Calculated properties

According to DFT (PBE), Fe2Co4InAl (R-3m) (+3.6% (0001) biaxial strain, out-of-plane dimension fixed) has a largest single-site spin moment (m_max) of 2.826 Bohr magnetons, a strain energy per atom of 38.69 meV/atom and a direction-averaged in-plane stress σ_ip (positive for tension) of 12.44 GPa.
According to PBE+D3, α-SnO (P4/nmm) (remark: doubtful: it includes the strain energy of another functional's geometry) has a relative energy E_rel (reference: Cmc21 structure) of -127.9 meV/atom.
According to DFT (LDA), GeSiO4 (Cmmm) has a volume of 8.4 Å³ per atom.
According to MS2, cubic CsPbI3 has a computed E_g (direct) of 1.249 eV.
According to DFT (PBE), TaNbBi2 (Cm) has a ΔH_f of 0.47 eV/atom.
According to DFT (PBE), T′-Nd2CuO4 (I4/mmm) (-1% biaxial strain in the (001) plane) has a D(E_F) of 1.627 states/eV per atom, a spin polarization near E_F of 95.11 %, a largest single-site spin moment (m_max) of 2.779 Bohr magnetons, a strain energy per atom of 3.198 meV/atom and a direction-averaged in-plane stress σ_ip (positive for tension) of -3.859 GPa. When Nd2CuO4 (I4/mmm) is measured, the ordered moment is 1.3 μB (for Nd, roughly, at 0.4 K, by neutron scattering, on a single crystal).
According to DFT (PBE), AlVAs2Br2 (I-4m2) (+3% biaxial strain in the (001) plane, other dimensions held) (remark: doubtful) has a density of states within about 0.2 eV of the Fermi energy of 1.121 states/eV per atom.
According to HSE06@PBE, BaSrHf2O6 (P4/mmm) has a computed E_gap of 5.51 eV.
At the DFT (r2SCAN) level, YbSi (Cmcm) (+1.6% axial strain along [100] at fixed cross-section) shows an avg. NN distance r_NN of 2.752 Å, a shortest Si–neighbor distance in the first coordination shell of 2.428 Å and a distance from Si to its farthest first-shell neighbor of 2.428 Å.
At the DFT (r2SCAN) level, NaLiNi2O4 (Imma) shows a largest single-site spin moment (m_max) of 1.550 Bohr magnetons.
At the WC level, CoNi3Ge2Si2 (Pm) shows a density of states within about 0.2 eV of the Fermi energy of 0.310 states/eV per atom.
According to PET-OMAD-S (machine-learned potential), Al3In3N4P2 (Amm2) (remark: doubtful: it includes the strain energy of another functional's geometry) has a ΔH_f of -0.14 eV/atom.